| Compound | Symmetry | System | experimental value | Theory | Volume [Å³/atom] |
|---|---|---|---|---|---|
| half-Heusler NiMnSb | F-43m | - | volume = 17.35 Å³/atom (diffraction) | DFT-r2SCAN | 17.0 |
| K2SiP2 | Ibam | - | - | DFT-HSE06 | 27.3 |
| ZrSi26C27 | F-43m | - | - | r2SCANh | 10.5 |
| PdTbAs | Pnma | - | - | r2SCANh | 19.2 |
| LiCoPO4 | Pnma | - | volume = 10.16 Å³/atom (298 K, diffraction) | r2SCAN+U | 10.1 |
| Sr2MgTeO6 | I4/m | - | - | r2SCAN+U+rVV10 | 12.3 |
| SnFe10Ba3O20 | C2/m | - | - | r2SCAN+U | 14.2 |
| Sn8Pd40OsY7 | I4/mmm | no spin | - | DFT-r2SCAN | 17.8 |
| Pd3CaSi2 | Imma | - | - | DFT-r2SCAN | 16.7 |
| Sc3Te2Se2 | C2/m | - | - | DFT-r2SCAN | 25.7 |
| Ni8MgLaB2 | P6/mmm | - | - | DFT-r2SCAN | 12.1 |
| ordered Sn0.5Ge0.5O2 | P21/c | - | - | DFT-HSE06 | 10.6 |
| GaHg2CuS4 | I-42m | no spin | - | DFT-HSE06 | 22.3 |
| InSrBaSbO6 | F-43m | - | - | r2SCAN+rVV10 | 13.8 |
| Al72AgLa23 | P-6m2 | - | - | DFT-PBEsol | 21.5 |
| LaTlTe4 | P4/nbm | - | - | r2SCAN+rVV10 | 34.8 |
| GaLa3O6 | Cmc21 | - | - | r2SCANh | 15.7 |
| InAu11Ba | C2/m | - | - | DFT-r2SCAN | 20.1 |
| In2Cs2Sb3 | P21/c | - | - | r2SCAN+rVV10 | 38.8 |
| WMg3O6 | R3 | - | - | DFT-r2SCAN | 10.5 |
| InOF | Fddd | - | volume = 12.48 Å³/atom (diffraction) | DFT-HSE06 | 12.6 |
| Al4InCuS8 | R3m | - | - | DFT-r2SCAN | 18.5 |
| Ni7CuS16 | P-1 | - | - | HSEsol | 15.2 |
| Hf6C5Cl | C2/m | - | - | DFT-r2SCAN | 13.4 |